Calculated properties

BLYP gives the (11-20) surface plane of indium aluminum nitride InAl2N3 in P3m1, No. 156 (thickness t = 9.8 Å) a computed smallest direct gap of 1.147 eV.
HSE06 gives Sb2SeTe2 in R3m a computed smallest direct gap of 0.632 eV. Measurements on Sb2SeTe2 (alloy, R-3m) find a band gap of 0.24 eV (300 K, infrared transmission).
GGA-PBEsol predicts that the (100) surface plane of indium gallium phosphide InGa2P3 in I-4m2, No. 119 (thickness t = 5.9 Å) has a computed smallest direct gap of 0.771 eV.
HSE06 gives the (110) surface of zinc-blende AlP in F-43m (5.8 Å film) a computed smallest direct gap of 1.239 eV. Measurements on bulk AlP (F-43m) find a smallest direct gap of 3.6 eV (298 K).
GGA-PBE predicts that the (11-20) surface plane of TiGeCSi in P3m1, No. 156 (thickness t = 7.3 Å) has a computed smallest direct gap of 0.408 eV.
HSE06@PBE predicts that ordered Ga0.6Al0.4Sb in Imm2, No. 44 has a computed smallest direct gap of 1.174 eV. As measured, Ga0.6Al0.4Sb (alloy, F-43m) has a band gap of 1.16 eV (300 K, cast ingot, p-type 8.6e17 to 2.8e18 cm-3, optical).
HSEsol predicts that zinc-blende AlAs in F-43m has a computed smallest direct gap of 2.804 eV. In the lab, it shows a smallest direct gap of 3.03 eV (zinc blende, 300 K).
PBE+D4 gives the (100) surface plane of ordered InAs0.6Sb0.4 in I-4m2, No. 119 (thickness t = 4.4 Å) a computed smallest direct gap of 0.956 eV. As measured, InAs0.6Sb0.4 (random alloy without CuPt ordering, F-43m) has a band gap of 0.12 eV (film, 13 K, photoluminescence).
HSE06 gives the (11-20) surface plane of Sn2Pb3SSe4 in R3m, No. 160 (thickness t = 6.4 Å) a computed smallest direct gap of 1.069 eV.
GGA-PBEsol predicts that orthorhombic tridymite (silicon(IV) oxide) in C2221, No. 20 has a computed smallest direct gap of 5.443 eV. Experimentally, SiO2 (P42/mnm) has an optical gap of 8.75 eV (single crystal, 290 K, optical absorption threshold).
PW91 gives the (100) surface of Ga3P2As in I-4m2 (5.8 Å film) a computed smallest direct gap of 0.740 eV.
HSE06@PBE gives a two-dimensional (2D) nanosheet of ZrPCl in P3m1, No. 156 (2 ML) a computed smallest direct gap of 2.144 eV.
r2SCAN+D4 predicts that the calcium magnesium hydride CaMgH4 in P21/m, No. 11 has a computed smallest direct gap of 3.613 eV.
GGA-PBEsol gives the (110) surface plane of rutile titanium(IV) oxide (thickness t = 9.7 Å) a computed smallest direct gap of 1.404 eV. In experiments on bulk TiO2 (rutile, P42/mnm), the smallest direct gap is 3.2 eV.
GGA-PBE gives the (100) surface plane of ZrOSe in P4/nmm, No. 129 (thickness t = 7.3 Å) a computed smallest direct gap of 1.186 eV.
PBE+D3(BJ) predicts that a two-dimensional (2D) nanosheet of ZnGeBr6 in R3, No. 146 (5 ML) has a computed smallest direct gap of 1.303 eV.
HSE03 predicts that the (010) surface plane of ordered InP0.4As0.2Sb0.4 in Cm, No. 8 (thickness t = 8.7 Å) has a computed smallest direct gap of 1.425 eV.
PBE+D2 predicts that a two-dimensional (2D) nanosheet of ZnPTe3 in C2/m, No. 12 (2 ML) has a computed smallest direct gap of 0.344 eV.
HSE06@PBE predicts that a two-dimensional (2D) nanosheet of CdGeI4 in Pm, No. 6 (3 ML) has a computed smallest direct gap of 3.073 eV.
HSE06 gives a two-dimensional (2D) nanosheet of tin(II) oxide in Pmn21, No. 31 (4 ML) a computed smallest direct gap of 2.976 eV. Experiment gives bulk SnO (P4/nmm) a smallest direct gap of 2.5 eV.
HSE06@PBE predicts that a (0001) film of LiNbO3 (about 9 Å thick, with H for the outermost Li) has a computed smallest direct gap of 5.377 eV.
HSE06@PBE predicts that the (11-20) surface plane of Cd3SeTe2 in P3m1, No. 156 (thickness t = 4.6 Å) has a computed smallest direct gap of 2.590 eV.
HSE06@PBE gives a two-dimensional (2D) nanosheet of yttrium lutetium chloride YLuCl6 in C2, No. 5 (4 ML) a computed smallest direct gap of 6.358 eV.
GGA-PBEsol gives the (11-20) surface plane of ordered In0.5Al0.5As0.5P0.5 in P3m1, No. 156 (thickness t = 8.2 Å) a computed smallest direct gap of 1.758 eV.
HSE06@PBE predicts that AlPO4 in P21 has a computed smallest direct gap of 7.239 eV.
HSE06@PBE gives a sheet of alpha-GeSe in Pnma (4 layers) a computed smallest direct gap of 1.334 eV. Measurements on GeSe (Pnma) find a smallest direct gap of 1.52 eV (nanostructure, 4 layers, diffuse reflectance).
r²SCAN predicts that the (100) surface plane of indium aluminum antimonide In2AlSb3 in I-4m2, No. 119 (thickness t = 9.2 Å) has a computed smallest direct gap of 1.080 eV.
LDA gives the (0001) surface plane of alpha-quartz germanium(IV) oxide (thickness t = 9.6 Å) a computed smallest direct gap of 3.493 eV. In experiments on bulk GeO2 (hexagonal, quartz type, P3121), the band gap is 6.6 eV.
HSE06@PBE predicts that ordered Si0.5Sn0.5 in Amm2, No. 38 (remark: doubtful: the step to a band edge, which was taken from another method's bands, may not hold here) has a computed smallest direct gap of 0.825 eV.
HSE06@PBE gives the (11-20) surface plane of cadmium tin molybdenum oxide CdSnMoO6 in P312, No. 149 (thickness t = 10.7 Å) a computed smallest direct gap of 3.775 eV.
HSE06@PBE predicts that the (001) surface plane of rock-salt sodium fluoride in Fm-3m, No. 225 (thickness t = 7.0 Å) has a computed smallest direct gap of 7.608 eV. In the lab, bulk NaF (Fm-3m) shows a band gap of 11.5 eV.
WC gives ordered GeSe0.5Te0.5 in Cm, No. 8 a computed smallest direct gap of 0.721 eV.